Computed values

SrCuF4 (I4/mcm) by r²SCAN+U+rVV10 -> volume per atom 14 A^3/atom [experiment: volume 14.16 Å³/atom (diffraction)]
ScPtCu2 (Pmmn) by DFT (r2SCAN) -> volume per atom 15 A^3/atom
TiSr<sub>4</sub>N<sub>4</sub> (P-1, triclinic) by DFT (r2SCAN) -> volume per atom 18 A^3/atom
Sc31AsO64 (Cm) by DFT (r2SCAN) -> volume per atom 11 A^3/atom
Mo<sub>2</sub>O<sub>5</sub> (I-4, tetragonal) by DFT (r2SCAN) -> volume per atom 13 A^3/atom
Mg2Al2Se3S2 (P-3m1) by optB86b-vdW -> volume per atom 22 A^3/atom
Mo<sub>6</sub>YbS<sub>8</sub> (R-3, rhombohedral) by DFT (r2SCAN) -> volume per atom 18 A^3/atom [experiment: volume 18.36 Å³/atom (diffraction)]
Co<sub>5</sub>Fe<sub>4</sub> (I4/mmm, tetragonal) by r²SCAN+rVV10 -> volume per atom 11 A^3/atom
NiZn5 (P-62m) by DFT (r2SCAN) -> volume per atom 13 A^3/atom
Bi<sub>3</sub>SbTe<sub>6</sub> (P2<sub>1</sub>/m, monoclinic) by hybrid DFT (HSE06) -> volume per atom 36 A^3/atom
Ti<sub>5</sub>ScN<sub>4</sub> (C2/m, monoclinic) by DFT (r2SCAN) -> volume per atom 12 A^3/atom
12R-Mn<sub>3</sub>CeBa<sub>4</sub>O<sub>12</sub> by DFT (r2SCAN) -> volume per atom 14 A^3/atom [experiment: volume 13.88 Å³/atom (diffraction)]
Zr36InGe17N18 (P-6m2) by DFT (r2SCAN) -> volume per atom 16 A^3/atom
Mg<sub>5</sub>Ca (P-62m, hexagonal) by DFT (r2SCAN) -> volume per atom 26 A^3/atom
BiYbLi (Pnma, orthorhombic) by r²SCAN+rVV10 -> volume per atom 25 A^3/atom
Cs16Ag7Nd8SnBr48 (Fm-3m, no. 225) by HSEsol -> volume per atom 37 A^3/atom